First-principles data

compound, symmetry, case, functional, remark, result, measured
trigonal Zr4In2BO, P-3m1, -, GGA-PBEsol, -, cell volume per atom 18.2 Å3/atom, -
wurtzite ZnO, P63mc, -, GW (G0W0 from PBE), -, calculated smallest direct gap 1.809 eV, band gap 3.3 eV (hexagonal)
monoclinic YLuSi2O7, C2, "+1.6% biaxial strain in the (001) plane, other dimensions held", vdW-DF2, doubtful, directionally averaged hole effective mass (harmonic mean) 2.622 m_e, -
orthorhombic FeCoNi2, Pmm2, "-3% biaxial strain in the (001) plane, other dimensions held", PET-OMat-S (machine-learned potential), -, energy relative to the unstrained structure 20.61 meV per atom; mean in-plane stress (negative in compression) -9.538 GPa, -
GaAlN2, P3m1, -, GGA-PBE, -, crystal density 4.623 g cm⁻³; nearest-neighbor distance averaged over all atoms 1.922 Å; cell parameter a 3.172 Å; c 5.143 Å; minimum Ga–neighbor distance d_min 1.951 Å, -
LaAlO3, Imma, +3.38% shear strain between [100] and [010], AM05, -, energy relative to the unstrained structure 4.948 meV per atom; shear stress component 4.708 GPa, -
rhombohedral ordered InAl0.5Ga0.5O3, R3, -3% biaxial strain in the (0001) plane, PET-MAD-S 1.6 (machine-learned potential), -, cell volume per atom 10.2 Å3/atom, -
tetragonal ordered Ba0.5Sr0.5Hf0.5Zr0.5O3, P42/mmc, -, r²SCAN, doubtful: it includes the strain energy of another functional's geometry, formation energy from the elements -3.60 eV per atom, -
Sr2HfMnO6, I4/m, -, AM05, doubtful, directionally averaged hole effective mass (harmonic mean) 2.887 m_e, -
molybdenum disulphide (MoS2), -, two-dimensional (2D) nanosheet, RPBE, -, electron affinity χ 4.30 eV, -
rhombohedral ordered Ge0.7Si0.3, R3m, -, GGA-PBE, -, formation energy from the elements 0.02 eV per atom, -
orthorhombic chromium trioxide (CrO3), Ama2, -, r²SCAN+D3(BJ), -, cell parameter a 5.722 Å; b lattice parameter 8.299 Å; c 4.691 Å; crystal density 2.981 g cm⁻³, "a = 5.743, b = 8.557, c = 4.789 Å (diffraction, on the paper's own axes), density 2.8 g/cm³"